First-principles data

compound & space group & system & functional & result & measured \\
\hline
RuNiSi4 & C2/m & (100) face, 6.3 Å thick film & DFT-PBE & surface energy 1.18 J/m² & - \\
InGa2Al2Sb5 & R3m & - & DFT-PBE & lattice constant a 4.460 Å; lattice constant c 54.63 Å; density 4.855 g/cm³; mean distance to the nearest neighbour 2.708 Å; shortest distance between two atoms 2.687 Å & - \\
Mg5Zn & P2/m & lithium atom occupying a zinc lattice site, 1 of 4 replaced & PET-MAD-S 1.6 (machine-learned potential) & substitution energy -0.11 eV & - \\
FeB-type TiB & - & - & DFT (LDA) & volume 10.2 Å³ per atom & volume = 10.67 Å³/atom (diffraction) \\
ZnTe & F-43m & - & DFT-PBE & highest zone-centre vibration of the computed cell 174.2 cm⁻¹ & - \\
Te4Se5 & P1 & - & HSE06@PBE & calculated band gap 1.12 eV & - \\
ZrTe5 & - & neutral Te vacancy (next to 1 Te and 2 Zr) in a sheet, 36-atom cell & DFT-PBE & height between the outermost atoms 5.577 Å; mean outward shift of the defect site's first shell of neighbours -0.397 Å; largest shift of a host atom 1.348 Å & - \\
ScAlN2 & R-3m & (11-20) surface, 6.1 Å film & DFT-PBE & ionization energy 3.87 eV & - \\